Calculated properties

compound  symmetry  system  functional  remark  theoretical E$_{gap}$ [eV]  experimental value
C  Fd-3m  -  r2SCAN  -  4.36  band gap 5.3 eV (diamond, 0 K)
rhombohedral sodium scandium bismuth oxide NaScBi$_{2}$O$_{6}$  R3  -  HSE06  -  1.75  -
monoclinic Y$_{3}$LaSb$_{2}$Se$_{2}$  Pm  -1.5% biaxial strain in the (100) plane, other dimensions held  HSE06  -  0.00  -
hexagonal hafnium gallium carbide Hf$_{2}$GaC  P6$_{3}$/mmc  -  HSEsol  -  0.00  -
orthorhombic ordered Sc$_{0.75}$In$_{0.25}$N  Cmmm  -  HSE06  -  1.85  -
zinc-blende BeSe  F-43m  -1.6% biaxial strain in the (110) plane  LDA  -  2.19  unstrained BeSe (F-43m): band gap 4.0 eV
hexagonal intermetallic CaNi$_{3}$Zn$_{2}$  P6/mmm  on the lattice of CaNi3Al2  PBEsol  -  0.00  -
Ir3Rh  P4/mmm  -  HISS  -  0.00  -
tetragonal gold copper scandium telluride AuCuSc$_{2}$Te$_{4}$  I-42m  -  HSE06  -  1.68  -
beta-MoSi2  P6222  -  PBEsol  doubtful: the gap is so narrow that the bands may be crossed or inverted  0.04  -
Ba2TlTaO6  Fm-3m  -  LC-ωPBE  -  9.46  -
trigonal yttrium zirconium tin carbide YZrSnC  P-3m1  on the lattice of ScZrSnC  HSE06  -  0.00  -
stishovite (SiO2)  P42/mnm  -  HSEsol  -  7.62  optical gap 8.75 eV (single crystal, 290 K, optical absorption threshold)
2H delafossite AlCuO$_{2}$  -  +0.8% biaxial strain in the (10-10) plane  mBJ  -  2.10  -
tetragonal calcium aluminum sulfide CaAl$_{2}$S$_{4}$  I422  -  DD-RSH-CAM  -  5.35  CaAl2S4 (Fddd): optical gap 4.83 eV (at 13 K, by optical absorption, on a single crystal)
tetragonal intermetallic Ti$_{2}$Co  I4/mmm  -  N12  -  0.00  Ti2Co (Fd-3m): band gap 0 eV (a metal, no gap)